DFT results

formula, symmetry, system, theory, remark, result, experiment
IrNi7Si8, Cm, at 4 GPa, PBEsol, -, maximum first-shell bond length around silicon 2.694 angstrom; volume strain εV -1.987 %, -
Ga5AlP3As3, Cm, +1% uniaxial strain along [100], PBEsol, -, a-axis lattice constant 17.25 angstrom; b lattice parameter 3.917 angstrom; c lattice constant 7.840 angstrom; ρ 4.467 g/cm3; average nearest-neighbor distance 2.385 angstrom; distance from gallium to the closest atom in its first coordination shell 2.362 angstrom, -
beta-silicon nitride, -, P63/m before relaxation, PBE, -, lowest optical-branch frequency at the BZ center (negative for an imaginary mode) 176.8 cm-1; ⟨ε∞⟩ 4.267, electronic permittivity = 4
ZrTa5C6, P-3m1, -, r2SCAN, -, DOS near EF (about ±0.4 eV) 0.287 states/eV per atom, -
antifluorite lithium telluride, -, -, PBE+D3(BJ), -, bulk modulus K 30 GPa, -
hcp yttrium, "P63/mmc, #194", -, PBE, -, mean atomic volume 32.7 Å³/atom, volume = 33.01 Å³/atom (diffraction)
NbMoN2, "P-6m2, #187", -, PBEsol, -, DOS near EF (about ±0.2 eV) 0.438 states/eV per atom; Fermi velocity averaged over the Fermi surface 4.978 10⁵ m/s, -
α-lithium metaborate, -, "ε_[001] = -2.25%, uniaxial", CHGNet 0.3.0 (machine-learned potential), doubtful: it relaxed to a cell whose proportions differ from the given one's by over 8%, energy difference ΔE with respect to the unstrained lattice 0.355 meV atom⁻¹; σ_uniaxial (tensile > 0) -0.558 GPa, -
InAlO3, "C2/m, #12", -, PBE, -, mean bond length between the Al site and its 6 nearest neighbours 1.979 angstrom, -
K3NbO8, I-42m, +2.4% biaxial strain in the (100) plane, r2SCAN, -, c lattice constant 7.932 angstrom; ρ 3.012 g/cm3; average nearest-neighbor distance 1.844 angstrom; distance from niobium to the closest atom in its first coordination shell 2.008 angstrom; maximum first-shell bond length around niobium 2.062 angstrom; strain along the (100) plane normal -1.163 %, "unstrained K3NbO8 (K3CrO8 type, I-42m): a = 6.79, c = 7.88 Å"
In4AlN5, "C2/m, #12", -, PBEsol, -, mean atomic volume 11.8 Å³/atom, -
MnSe (manganese selenide), "I-4m2, #119", (110) in-plane biaxial strain of -2%, SCAN, -, maximum atom-resolved spin moment 4.161 μB, -
ZrCo6Ge3Si3, "P-6m2, #187", -, r2SCAN, -, formation energy -0.30 eV atom⁻¹, -
TaVN2, "P4/mmm, #123", -, SCAN, doubtful, DOS near EF (about ±0.2 eV) 0.670 states/eV per atom, -
Ga3Se2S, -, sheet, PBE0@PBE, doubtful, ionization potential 6.68 eV, -
Cs3CdCl5, "I4/mcm, #140", -, PBEsol, -, lowest optical-branch frequency at the BZ center (negative for an imaginary mode) 12.42 cm-1, -